When zinc-blende tin carbide is calculated with r2SCAN meta-GGA, the unit-cell edge length a is 5.051 Å, the mass density is 6.737 g/cm^3, the average distance from each atom to its closest neighbor is 2.187 Å and the d_min (non-H atoms only) is 2.187 Å.
We ran r2SCAN meta-GGA on a Cd dopant on a Mg site (Cd_{Mg}) in Mg2Sc (space group P6_3/mmc) (on 1 of 16 sublattice sites) and found that its unit-cell edge length a is 3.241 Å, its unit-cell edge length c is 15.52 Å, its average distance from the dopant site to its 12 nearest neighbors is 3.198 Å and its change in cell volume per atom is -0.644 %.
We ran DFT (PBEsol) on KNi2In9 (space group P6/mmm) and found that its unit-cell edge length a is 8.697 Å and its unit-cell edge length c is 4.305 Å. When KNi2In9 (P6/mmm) is measured, a = 8.791, c = 4.238 Å (293 K, diffraction).
When a vanadium dopant on a Re site in MgTaReZn (space group F-43m) (on 1 of 8 sublattice sites) is calculated with DFT (PBEsol), the unit-cell edge length a is 6.316 Å, the average distance from the dopant site to its 8 nearest neighbors is 2.767 Å and the change in cell volume per atom is 0.441 %.
When a Sr dopant on a Ba site (Sr_{Ba}) in Ba2ZrTiO6 (space group Amm2) (on 1 of 8 sublattice sites) is calculated with DFT (PBEsol), the unit-cell edge length a is 8.045 Å, the cell length b is 5.820 Å, the unit-cell edge length c is 5.861 Å, the average distance from the dopant site to its 12 nearest neighbors is 2.875 Å and the change in cell volume per atom is -0.573 %.
When ordered Hf0.5Ti0.5N (space group P4/mmm) is calculated with DFT (PBEsol), the unit-cell edge length a is 3.095 Å and the unit-cell edge length c is 4.362 Å.
We ran DFT (PBE) on Sc2PBr3 (space group P4/mmm) and found that its unit-cell edge length a is 5.381 Å and its unit-cell edge length c is 5.322 Å.
When a Zn dopant on an Al site (Zn_{Al}) in spinel-type Fe2AlO4 (on 1 of 4 sublattice sites) is calculated with DFT (PBEsol), the unit-cell edge length a is 8.127 Å, the average distance from the dopant site to its 4 nearest neighbors is 1.939 Å and the change in cell volume per atom is -4.750 %.
When B2 nickel monoaluminide (space group Pm-3m) is calculated with DFT (PBE), the unit-cell edge length a is 2.892 Å, the mass density is 5.882 g/cm^3, the average distance from each atom to its closest neighbor is 2.504 Å and the shortest interatomic contact is 2.504 Å. In experiments on it, a = 2.887 Å (B2 (CsCl type), stoichiometric) and the density is 5.86 g/cm³.
We ran DFT (PBEsol) on Hf4Al2CN (space group P-3m1) and found that its unit-cell edge length a is 3.204 Å and its unit-cell edge length c is 14.22 Å.
When Ta3N5 (space group Cmcm) is calculated with DFT (PBEsol), the unit-cell edge length a is 3.884 Å, the cell length b is 10.22 Å, the unit-cell edge length c is 10.24 Å, the mass density is 10.01 g/cm^3, the average distance from each atom to its closest neighbor is 1.996 Å and the shortest interatomic contact is 1.951 Å. Measurements on it find a = 3.893, b = 10.264, c = 10.264 Å (diffraction, on the paper's own axes) and a density of 9.85 g/cm³.
We ran DFT (PBE) on sinoite (disilicon dinitride oxide) and found that its unit-cell edge length a is 8.966 Å, its cell length b is 5.550 Å and its unit-cell edge length c is 4.898 Å. Measurements on it find a = 8.871, b = 5.491, c = 4.85 Å (diffraction, on the paper's own axes).
We ran r2SCAN meta-GGA on RuAl2 (space group I4/mmm) and found that its unit-cell edge length a is 3.121 Å, its unit-cell edge length c is 8.439 Å, its mass density is 6.262 g/cm^3, its average distance from each atom to its closest neighbor is 2.584 Å and its shortest interatomic contact is 2.584 Å. In the lab, RuAl2 (Fddd) shows a density of 6.206 g/cm³ (X-ray).
When TaSi2C3 (space group P3m1) is calculated with DFT (PBEsol), the unit-cell edge length a is 3.157 Å and the unit-cell edge length c is 8.045 Å.
We ran DFT (PBE) on an In dopant on a Zn site (In_{Zn}) in Ti2PdZn (space group P4mm) (on 1 of 8 sublattice sites) and found that its unit-cell edge length a is 3.201 Å, its unit-cell edge length c is 6.229 Å, its average distance from the dopant site to its 14 nearest neighbors is 2.961 Å and its change in cell volume per atom is 1.546 %.
We ran DFT (PBEsol) on Zr3CN2 (space group P-3m1) and found that its unit-cell edge length a is 3.253 Å and its unit-cell edge length c is 7.951 Å.
When Mn on a lattice site (Mn_{Ni}) in γ-nickel (on 1 of 27 sublattice sites) is calculated with DFT (PBEsol), the unit-cell edge length a is 3.469 Å, the average distance from the dopant site to its 12 nearest neighbors is 2.454 Å and the change in cell volume per atom is 0.619 %.
We ran DFT (PBE) on N substituting for O (2-fold site) in PbCaTa2O6 (space group I-42m) (8.33% N) and found that its unit-cell edge length a is 5.652 Å, its unit-cell edge length c is 8.222 Å, its average distance from the dopant site to its 2 nearest neighbors is 1.998 Å and its change in cell volume per atom is -0.393 %.
When Sn substituting for Ti (next to 3 C and 3 N) in Ti3CN2 (space group P-3m1) (1 in 12) is calculated with DFT (PBEsol), the unit-cell edge length a is 3.020 Å, the unit-cell edge length c is 7.419 Å, the average distance from the dopant site to its 6 nearest neighbors is 2.194 Å and the change in cell volume per atom is 2.779 %.
When Ge substituting for Tl in Tl3AsSe3 (space group R3m) (1 in 12) is calculated with r2SCAN meta-GGA, the unit-cell edge length a is 9.981 Å, the unit-cell edge length c is 7.316 Å, the average distance from the dopant site to its 3 nearest neighbors is 2.564 Å and the change in cell volume per atom is -1.402 %.
We ran DFT (PBEsol) on In3Al5P8 (space group Cm) and found that its unit-cell edge length a is 26.02 Å, its cell length b is 3.973 Å and its unit-cell edge length c is 6.881 Å.
We ran r²SCAN+D3(BJ) on hafnium pentatelluride (space group Cmcm) and found that its unit-cell edge length a is 3.992 Å, its cell length b is 14.72 Å, its unit-cell edge length c is 13.66 Å, its mass density is 6.759 g/cm^3, its average distance from each atom to its closest neighbor is 2.882 Å and its mean interlayer spacing ⟨d⟩ is 7.359 Å. In experiments on it, a = 3.964, b = 14.443, c = 13.684 Å (10 K, powder diffraction, on the paper's own axes) and the density is 6.858 g/cm³ (X-ray lattice constants).
When Sb substituting for Si in SnSi3Ge4 (space group P-43m) (1 in 12) is calculated with DFT (PBEsol), the unit-cell edge length a is 5.730 Å, the average distance from the dopant site to its 4 nearest neighbors is 2.663 Å and the change in cell volume per atom is 2.210 %.
When ordered AlP0.2As0.8 (space group I-4) is calculated with DFT (PBEsol), the unit-cell edge length a is 8.914 Å, the unit-cell edge length c is 5.638 Å, the mass density is 3.452 g/cm^3, the average distance from each atom to its closest neighbor is 2.417 Å and the shortest interatomic contact is 2.380 Å.
When WMo2C3 (space group P-6m2) is calculated with DFT-LDA, the unit-cell edge length a is 2.879 Å, the unit-cell edge length c is 8.398 Å, the mass density is 11.34 g/cm^3, the average distance from each atom to its closest neighbor is 2.172 Å and the shortest interatomic contact is 2.170 Å.
When Ta2Hf2CN3 (space group P-6m2) is calculated with r2SCAN meta-GGA, the unit-cell edge length a is 3.141 Å and the unit-cell edge length c is 10.68 Å.
We ran r2SCAN meta-GGA on an Al dopant on a Si site (Al_{Si}) (6-fold site) in NbReSi (space group P31m) (on 1 of 9 sublattice sites) and found that its unit-cell edge length a is 6.832 Å, its unit-cell edge length c is 3.325 Å, its average distance from the dopant site to its 6 nearest neighbors is 2.469 Å and its change in cell volume per atom is 0.599 %.
We ran DFT (PBE) on Nb substituting for W (site 1 of 3) in W3MoO12 (space group P4) (1 in 6) and found that its unit-cell edge length a is 5.350 Å, its unit-cell edge length c is 8.162 Å, its average distance from the dopant site to its 5 nearest neighbors is 1.936 Å and its change in cell volume per atom is 2.730 %.
We ran DFT (PBEsol) on aluminium tantalate (space group C2/c) and found that its unit-cell edge length a is 6.330 Å, its cell length b is 10.01 Å, its unit-cell edge length c is 4.721 Å, its mass density is 7.971 g/cm^3, its average distance from each atom to its closest neighbor is 1.858 Å and its conventional-cell β is 130.8 °. Experimentally, AlTaO4 (alumotantite, Pbcn) has a density of 7.47 g/cm³.
We ran r2SCAN meta-GGA on a Ti dopant on an In site (Ti_{In}) in zinc-blende indium(III) nitride (on 1 of 16 sublattice sites) and found that its unit-cell edge length a is 4.986 Å, its average distance from the dopant site to its 4 nearest neighbors is 1.956 Å and its change in cell volume per atom is -1.089 %.
When a P dopant on a Se site (P_{Se}) in ordered MnS0.5Se0.5 (space group R-3m) (on 1 of 7 sublattice sites) is calculated with DFT (PBEsol), the unit-cell edge length a is 3.628 Å, the unit-cell edge length c is 17.49 Å, the average distance from the dopant site to its 6 nearest neighbors is 2.389 Å and the change in cell volume per atom is -2.713 %.
We ran DFT (PBEsol) on a nanosheet of PbGeSe2 and found that its unit-cell edge length a is 4.112 Å, its cell length b is 4.333 Å, its average distance from each atom to its closest neighbor is 2.627 Å, its vertical distance between the top and bottom atoms is 2.753 Å and its average distance between Pb and its 5 nearest neighbours is 2.945 Å.